According to LDA, ordered Sn0.5Si0.5O2 (space group C222_1, no. 20) (remark: doubtful: it includes the strain energy of another functional's geometry) has a formation energy of -2.3 eV/atom.
According to vdW-DF-cx, the (10-10) surface of wurtzite AlP (space group P63mc) (6.7 Å film) has a calculated band gap of 1.8 eV. Experimentally, bulk AlP (zincblende, F-43m) has a band gap of 2.45 eV (298 K, indirect).
At the PBEsol level, the (010) surface plane of sodium cobalt gallium oxide (Na2CoGaO4) (space group C2/m, no. 12) (4.4 Å thick film) shows a work function of 3.4 eV.
At the r2SCAN level, ilmenite KSbO3 shows a lattice constant a of 5.397 Å, a lattice constant c of 18.30 Å, a density of 4.506 g/cm³, a mean distance to the nearest neighbour of 2.117 Å and a shortest distance between two atoms of 1.998 Å. In the lab, KSbO3 (R-3) shows a = 5.361, c = 18.211 Å (diffraction).
At the r2SCAN+rVV10 level, a Te-on-Se substitution (site 4 of 4) in a sheet of GeSb2Se4 (1-in-16 replacement) shows a calculated widest gap near the Fermi level of 0.275 eV and a calculated gap between filled and empty levels of 0.275 eV.
According to r2SCAN, CdCu2 (space group I41/amd) has a lattice constant a of 4.974 Å, a density of 9.196 g/cm³, a mean distance to the nearest neighbour of 2.620 Å and a mean distance from Cd to its 16 nearest neighbours of 2.943 Å. In the lab, CdCu2 (P63/mmc) shows a density of 9.01 g/cm³.
At the PBE level, Sn substituting for Al (site 5 of 5) in InAl5N6 (space group Cm) (1 in 15) shows a substitution energy of 4.8 eV.
At the PBEsol level, a neutral Se antisite on the W site (next to 4 S and 2 Se) in a sheet of W2MoS4Se2 (simulation box of 27 atoms) (remark: doubtful) shows an electron affinity of 5.1 eV.
According to HSE06@PBE, the (010) surface of GeSi3 (space group Pmc21) (20.1 Å film, hydrogen-capped) has an electron affinity of 3.5 eV.
At the WC level, a neutral Zn antisite on the Mg site (site 2 of 2) in ordered Mg0.4Zn0.6O (space group R3m, no. 160) (30-atom simulation cell, with respect to the elemental phases) (remark: doubtful: it includes the strain energy of another functional's geometry) shows a formation energy of 2.2 eV.
At the r2SCAN level, a K-on-Ba substitution (9-fold site) in barium titanium platinum oxide (Ba4Ti2PtO10) (space group Cmce, no. 64) (1-in-8 replacement) (remark: doubtful) shows a net spin moment of the cell of 1 μB.
According to PBE, a two-dimensional (2D) nanosheet of ordered GeTe0.5Se0.5 has an ionization potential of 4.4 eV.
According to PBE, the (11-20) surface of Ga2AlP3 (space group P3m1) (7.8 Å film) has an ionization potential of 5.5 eV.
At the PBE0@PBE level, the (110) surface plane of zinc-blende Si0.5Ge0.5 (3.9 Å slab, dangling bonds saturated with H) shows an electron affinity of 2.2 eV.
At the PBEsol+D3 level, a sheet of 1T-SnSe2 (space group P-3m1) (3 layers) shows an ionization potential of 5.8 eV.
At the r2SCAN level, a neutral Zn-site vacancy in PtZn2 intermetallic (space group Fm-3m, no. 225) (simulation box of 24 atoms) shows a density of states within about 0.4 eV of the Fermi level of 0.276 states/eV per atom.